First-principles data

Q: What does PBE give for Ag6CSe (space group P-6m2)?
A: The heat of formation is 0.64 eV atom⁻¹.

Q: What does PBE give for Sn3Ge3N8 (space group R3) (remark: doubtful: it includes the strain energy of another functional's geometry)?
A: The heat of formation is 0.28 eV atom⁻¹.

Q: What does PBEsol give for GeSiO4 (space group P3) (P3 atomic arrangement with 50% mixed pairs) (remark: doubtful: it includes the strain energy of another functional's geometry)?
A: The heat of formation is -2.23 eV atom⁻¹.

Q: What does PBEsol give for AlNbO4 (aluminum niobate) (space group P21) (remark: doubtful)?
A: The hole conductivity effective mass (directional harmonic mean) is 2.448 m₀.

Q: What does LDA (VWN) give for Pt3Fe (space group P4/mmm) (+2.4% equibiaxial strain in (001))?
A: The calculated Eg is 0.00 eV.

Task: estimate the rVV10 result for CaSrZrSnO6 (space group F-43m).
Answer: mean atomic volume 14.1 Å³/atom

Task: estimate the PET-MAD-S 1.6 (machine-learned potential) result for Al2NP (space group P3m1).
Answer: heat of formation -0.82 eV atom⁻¹

Q: What does LDA give for AgCuS (silver copper sulfide) (space group Cmcm) (remark: doubtful: it relaxed to a cell whose proportions differ from the given one's by over 8%)?
A: The Voigt–Reuss–Hill shear modulus is 17.17 GPa, the Young's modulus E in the Hill approximation is 46.82 GPa, the polycrystalline Poisson's ratio ν (Hill average) is 0.364, the vL (polycrystal) is 3.417 km s⁻¹ and the vt (polycrystal) is 1.581 km s⁻¹.

Task: estimate the PBEsol result for Hf2NbVO8 (space group Cmm2) (uniaxially strained by -1% along [100]).
Answer: max. atomic spin moment ms 1.673 Bohr magnetons, strain-induced change in total energy 1.713 meV atom⁻¹ and axial stress under uniaxial loading (tensile positive) -4.344 GPa

Q: What does PET-MAD-S 1.6 (machine-learned potential) give for In5N4As (space group Imm2)?
A: The mean atomic volume is 17.5 Å³/atom.

Task: estimate the r2SCAN result for HfSi2N4 (space group R3m).
Answer: direction-averaged optical dielectric constant 6.580

Task: estimate the GFN1-xTB (tight binding) result for Sn3Ge (space group P-4m2) (remark: without LO-TO splitting).
Answer: top zone-centre optical mode 220 cm-1

Q: What does PBE give for In8N5P3 (space group P3m1) (-1.5% biaxial strain in the (0001) plane)?
A: The unit cell dimension a is 3.739 Å, the c-axis length is 25.21 Å, the crystal density is 5.884 g/cm3, the mean nearest-neighbour distance is 2.279 Å, the minimum first-shell distance around In is 2.164 Å and the maximum first-shell bond length around indium is 2.530 Å.

Task: estimate the PBE result for V2Cl (space group C222).
Answer: N(E) within ~0.2 eV of EF 1.058 states/eV per atom and avg. Fermi velocity vF 2.227 10⁵ m/s

Experimentally, Al3Ni (Pnma) has a Young's modulus of 143 GPa.
Q: What does SevenNet-0 (machine-learned potential) give for Al3Ni (space group Pm-3m)?
A: The Voigt–Reuss–Hill shear modulus is 20.51 GPa, the Young's modulus E in the Hill approximation is 57.74 GPa, the single-crystal elastic constant C11 is 134.1 GPa, the single-crystal elastic constant C12 is 89.05 GPa, the single-crystal elastic constant C44 is 19.28 GPa and the polycrystalline Poisson's ratio ν (Hill average) is 0.407.

In experiments on Zn (P63/mmc), the volume is 15.21 Å³/atom (diffraction).
Q: What does PBEsol give for hexagonal close-packed zinc?
A: The mean atomic volume is 14.3 Å³/atom.

Q: What does r2SCAN give for NaTiO3 (space group P4mm)?
A: The heat of formation is -2.39 eV atom⁻¹.

Task: estimate the PBE result for HfSiO4 (hafnium silicate) (space group Cmmm) (uniaxially strained by -1.5% along [001]).
Answer: strain-induced change in total energy 2.715 meV atom⁻¹ and axial stress under uniaxial loading (tensile positive) -5.603 GPa

Q: What does GLLB-SC give for NaLiTaNbO6 (space group R3) (+3.6% biaxial strain in the (0001) plane, other dimensions held)?
A: The calculated Eg is 5.37 eV.

Task: estimate the PET-OMat-S (machine-learned potential) result for PdNiGe2 (space group Pmn21).
Answer: mean atomic volume 15.2 Å³/atom

Task: estimate the r²SCAN+rVV10 result for In2B3N3As2 (space group R3m) (pressure: 6 GPa).
Answer: unit cell dimension a 2.964 Å, c-axis length 47.78 Å, crystal density 6.221 g/cm3, mean nearest-neighbour distance 1.804 Å, minimum first-shell distance around B 1.496 Å and maximum first-shell bond length around boron 1.788 Å

Task: estimate the HSE06 result for Sb3GaP4 (space group Cm).
Answer: calculated Eg 0.00 eV

As measured, Mg (P63/mmc) at ambient pressure has a band gap of 0 eV (a metal, no gap).
Q: What does PBE give for hcp Mg (space group P63/mmc) (at 1.5 GPa)?
A: The calculated Eg is 0.00 eV.

Q: What does PBEsol give for antiperovskite La3PbC?
A: The N(E) within ~0.2 eV of EF is 0.544 states/eV per atom, the Voigt–Reuss–Hill shear modulus is 41.88 GPa, the Young's modulus E in the Hill approximation is 103.3 GPa, the single-crystal elastic constant C11 is 132.7 GPa, the single-crystal elastic constant C12 is 30.44 GPa and the single-crystal elastic constant C44 is 36.64 GPa.

Task: estimate the rev-vdW-DF2 result for KNbO3 (potassium niobate) (space group Pm-3m) (uniaxially strained by -1.6% along [111]) (remark: doubtful: the result may have an error that comes from the set-up or the analysis).
Answer: me* 0.38 m₀

Experimentally, MnF2 (P42/mnm) has a band gap of 9.0 eV (rutile).
Task: estimate the PBEsol result for rutile MnF2 (space group P42/mnm) (remark: doubtful).
Answer: calculated Eg 2.06 eV

Task: estimate the r2SCAN result for AuBiO2 (space group P4mm).
Answer: DOS at the Fermi level 0.072 states/eV per atom

Q: What does r2SCAN give for Co8Si3Ge (space group Pm) (ferromagnetically ordered)?
A: The magnetic moment is 0.53 μB per atom.

Task: estimate the LAK result for Zr4CBi4 (space group I4/mmm).
Answer: N(E) within ~0.2 eV of EF 0.579 states/eV per atom

Task: estimate the PBE result for Be15Zr6Fe8 (space group Fm-3m).
Answer: mean atomic volume 11.7 Å³/atom

Task: estimate the MACE-MPA-0 (machine-learned potential) result for FeMn2SnO6 (space group R3) (remark: not the ground state).
Answer: mean atomic volume 11.4 Å³/atom

Q: What does HSEsol give for Cu2F3 (space group R-3c)?
A: The max. atomic spin moment ms is 0.423 Bohr magnetons.